{"formula": "KCdN3O6", "sg": "R3, No. 146", "xc": "r2SCAN meta-GGA", "bulk modulus K [GPa]": 36}
{"formula": "ReFe2Si3", "sg": "Cmmm, No. 65", "case": "in the unit cell of MnFe2Si3", "xc": "HSE06 hybrid DFT", "N(E) within ~0.2 eV of E_F [states/eV per atom]": 0.293, "spin polarization near the Fermi level [%]": -13.65, "maximum local spin moment [μ_B]": 2.379}
{"formula": "Sc4ZrNi5", "sg": "P4/mmm, No. 123", "xc": "HSE06 hybrid DFT", "remark": "doubtful: it includes the strain energy of another functional's geometry", "formation energy from the elements [eV atom⁻¹]": -0.48}
{"formula": "Co2Cu5Al", "sg": "R-3m", "case": "+1.5% uniaxial strain along [0001], other dimensions held", "xc": "MACE-MPA-0 (machine-learned potential)", "energy relative to the unstrained structure [meV atom⁻¹]": 1.945, "axial stress under uniaxial loading (tensile positive) [GPa]": 3.364}
{"formula": "SiSSe", "sg": "P21/c, No. 14", "case": "uniaxial strain ε = +1% along [001]", "xc": "PET-OMAD-S+D3(BJ) (machine-learned potential)", "V/N [Å3/atom]": 22.7}
{"formula": "zinc silicon nitride", "sg": "R-3m, No. 166", "xc": "DFT (PBEsol)", "V/N [Å3/atom]": 12.3}
{"formula": "YbPtAs", "sg": "P-62m, No. 189", "case": "under 6 GPa", "xc": "r2SCAN meta-GGA", "density [g cm⁻³]": 13.79, "⟨d_NN⟩ [Å]": 2.654, "average Pt-site bond length (12 nearest neighbors) [Å]": 2.916}
{"formula": "Sr2AuAl", "sg": "R3m", "case": "on the lattice of Sr2RhAl", "xc": "r2SCAN meta-GGA", "N(E) within ~0.2 eV of E_F [states/eV per atom]": 0.950, "⟨v_F⟩ [10⁵ m/s]": 3.644}
{"formula": "Ca2ScBiO6", "sg": "Fm-3m", "xc": "TPSS", "formation energy from the elements [eV atom⁻¹]": -2.32}
{"formula": "perovskite SrBiO3", "case": "(010) plane strained biaxially by +1.5%", "xc": "HSE06 hybrid DFT", "lowest photon energy hν with α ≥ 10 μm⁻¹ [eV]": 2.028, "reflectivity R(λ = 589 nm) [%]": 40.02, "real part of the complex refractive index at 589 nm": 4.130, "k at 589 nm": 1.108, "real part of the complex refractive index at 193 nm": 2.325, "k at 193 nm": 0.865}
{"formula": "CsScCdCl6", "sg": "P312, No. 149", "xc": "DFT (PBEsol)", "formation energy from the elements [eV atom⁻¹]": -1.83}
{"formula": "Cd2GeSe4", "sg": "I-42m", "xc": "r2SCAN meta-GGA", "electron effective mass [m_0]": 0.19}
{"formula": "Ta3In2Se6", "sg": "R32, No. 155", "xc": "r2SCAN meta-GGA", "V/N [Å3/atom]": 23.9}
{"formula": "ZrCd2", "sg": "I41/amd, No. 141", "case": "(001) plane strained biaxially by -1.5%", "xc": "DFT (PBEsol)", "N(E) within ~0.4 eV of E_F [states/eV per atom]": 0.862, "energy relative to the unstrained structure [meV atom⁻¹]": 3.421, "⟨σ_∥⟩ (tension positive) [GPa]": -1.732}
{"formula": "WRuCoAl", "sg": "Pmmm, No. 47", "xc": "DFT-LDA", "N(E) within ~0.2 eV of E_F [states/eV per atom]": 0.796, "⟨v_F⟩ [10⁵ m/s]": 3.245, "spin polarization near the Fermi level [%]": 10.61, "shear modulus (VRH average) [GPa]": 73.70, "E_Hill [GPa]": 202.2, "maximum local spin moment [μ_B]": 1.046}
{"formula": "copper monochloride", "sg": "F-43m, No. 216", "case": "in the unit cell of CuBr", "measured": "unstrained CuCl (F-43m): shear modulus 8.9 GPa, Young's modulus 24.8 GPa, C12 36.3 GPa (single crystal, 300 K); unstrained CuCl (sphalerite, F-43m): C11 47 GPa (300 K), C44 14.5 GPa (300 K)", "xc": "DFT (PBEsol)", "shear modulus (VRH average) [GPa]": 14.76, "E_Hill [GPa]": 36.67, "c11 [GPa]": 35.95, "c12 [GPa]": 17.55, "c44 [GPa]": 20.27}